First-principles data

formula	symmetry	case	method	remark	result	experiment
MgCd2HgTe4	Pm	-	DFT-HSE06	-	cell parameter a 7.988 Å; cell length b 4.635 Å; unit-cell parameter c 8.000 Å; D_calc 5.703 g/cm3; average nearest-neighbor distance ⟨dNN⟩ 2.820 Å; β (conventional cell) 109.3 degrees	-
LaLiPtSn	F-43m, no. 216	-	DFT-PBEsol	-	computed lowest direct bandgap 1.163 eV	-
CNNb2Ru2	Imm2, no. 44	-	DFT-HSE06	-	computed bandgap 0.0 eV	-
Ca6Se8Zr	Fm-3m, no. 225	at 4 GPa	DFT (LDA)	-	computed bandgap 1.2 eV	-
BaCd2O3	P-3m1	-	optPBE-vdW	doubtful	mh* (harmonic average over directions) 1.127 m_e	-
BSc3Sn	Pm-3m, no. 221	-	DFT (LDA)	-	cell volume per atom 19 Å³ per atom	volume 19.10 Å³/atom (diffraction)
SrRuPb2O6	R-3	-	DFT-PBEsol	-	computed bandgap 0.0 eV	-
AgAlO4Zn2	I-42m, no. 121	-	DFT (LDA)	-	lowest q = 0 optical phonon frequency ν_opt (minus sign if imaginary) 57.07 cm^-1	-
AlN	F-43m, no. 216	+3% uniaxial strain along [001]	DD-RSH-CAM	-	computed bandgap 5.3 eV	unstrained AlN (zincblende, F-43m): band gap 5.34 eV
Ag3CuSe6Si2	P1, no. 1	at 1.5 GPa	DFT (LDA)	-	cell volume per atom 22 Å³ per atom	-
C4TiV3	Pmm2, no. 25	-	PET-MAD-S 1.6 (machine-learned potential)	-	cell volume per atom 12 Å³ per atom	-
CdF6Tl2Zn	P4/mmm, no. 123	+2.4% biaxial strain in the (001) plane, other dimensions held	DFT-r2SCAN	-	lowest q = 0 optical phonon frequency ν_opt (minus sign if imaginary) -35.92 cm^-1; average ε∞ 3.074; long-wavelength index of refraction (isotropic average) 1.753; linear birefringence (e-ray index minus o-ray index) 0.008	-